Simulation summary

[LC-ωPBE] BaCu2O2 (space group I41/amd): mean atomic volume = 16.4 A^3/atom; vs lab value: volume 16.48 Å³/atom (diffraction)
[HSE06] monoclinic Bi2 Cd1 Se2 Te2 (space group C2): calculated minimum direct band gap = 1.220 eV
[PET-OMAD-S (machine-learned potential)] orthorhombic As1 Co1 Te1 (space group Pmn2_1) (remark: without LO-TO splitting): ω_max(Γ) = 283 cm-1
[GFN1-xTB (tight binding)] trigonal Pt3 S8 W1 (space group P-3m1) (remark: doubtful: it relaxed to a cell whose proportions differ from the given one's by over 8%; without LO-TO splitting): ω_max(Γ) = 327 cm-1